Formula; Space group; Case; Method; Result; measured
AlCdCuS3; Cm; -; r2SCAN meta-GGA; lowest zone-centre optic mode frequency (negative when imaginary) 59.78 cm^-1; -
In3Al2P5; I-4m2; -; HSE06 hybrid DFT; calculated E_gap 2.06 eV; In3Al2P5 (alloy, P63mc): band gap = 2.23 eV (nanostructure, 300 K, photoluminescence)
NiSi (nickel monosilicide); Immm; -; GGA-PBEsol; calculated E_gap 0.00 eV; NiSi (Pnma): band gap = 0 eV (metallic, no gap)
NbTaMo2C4; Pmm2; on the lattice of Ti2TaNbC4; HSE06 hybrid DFT; calculated E_gap 0.00 eV; -
AlGaCu2Se4; I-42m; -; vdW-DF-cx; bulk modulus K 68 GPa; -
TaZr3Si4Te4; I4mm; -; SCAN+rVV10; density of states within about 0.4 eV of the Fermi energy 0.276 states/eV per atom; -
Tl2CuSbS4; I-42m; -; GGA-PBEsol; density of states within about 0.2 eV of the Fermi energy 0.298 states/eV per atom; -
Sr4ZrPb3O12; P-1; -0.8% biaxial strain in the (010) plane; HISS; calculated minimum vertical band gap 2.846 eV; -